Simulation summary

crystal  symmetry  case  method  average volume per atom [A^3/atom]  experimental value
monoclinic HfO₂  P2₁/c, no. 14  biaxial ε_∥ = -1.5%, (001) plane  PET-OMat-S (machine-learned potential)  11.5  unstrained HfO2 (P21/c): volume 11.53 Å³/atom (diffraction)
O6 Pb2 Ti1 Zr1  I4/m, no. 87  -  LDA+U  12.8  -
C1 Ge1 Si2  P4̄m2, no. 115  uniaxial strain ∥ [110]: +1%  DFT-PBEsol  15.0  -
zincblende GaAs  F4̄3m, no. 216  -  DFT (r2SCAN)  22.8  volume 22.59 Å³/atom (diffraction)
Hf1 S2 Se2 Sn1  P2/m, no. 10  -  DFT (LDA)  22.6  -
Ba2 Cu5 S6 Y1  C2/m, no. 12  biaxial ε_∥ = +0.75%, (100) plane  MACE-MPA-0 (machine-learned potential)  20.9  -
MgZnTi2O6  C2/c  -  SevenNet-l3i5 (machine-learned potential)  13.2  -
In8 N5 P3  P3m1, no. 156  -  DFT-PBE  19.5  -
fcc Pd  -  -  DFT-PBE  15.3  volume 14.75 Å³/atom (diffraction)
Bi2 O3  P3̄m1, no. 164  -  DFT-PBE  16.2  Bi2 O3 (P-421c): volume 16.88 Å³/atom (diffraction)
H2 Mg2 O5 Si1  Imm2, no. 44  biaxial ε_∥ = -1%, (001) plane  DFT-PBEsol  11.5  -
Ag1 Cl1  P6₃mc, no. 186  -  DFT-PBE  27.7  Ag1 Cl1 (Fm-3m): volume 21.33 Å³/atom (diffraction)
SnS  F-43m  -  PET-MAD-S 1.6 (machine-learned potential)  33.9  SnS (Pnma): volume 24.54 Å³/atom (diffraction)
F1 P1 Sb1 Tl1  R3m, no. 160  uniaxial strain ∥ [11̄00]: -1.5%  rev-vdW-DF2  23.8  -
Cl1 F1 Na2  P4/mmm, no. 123  -  DFT-PBEsol  18.0  -
HfNbV2O8  C2/m  +1.2% biaxial strain in the (100) plane  DFT-PBE  11.4  -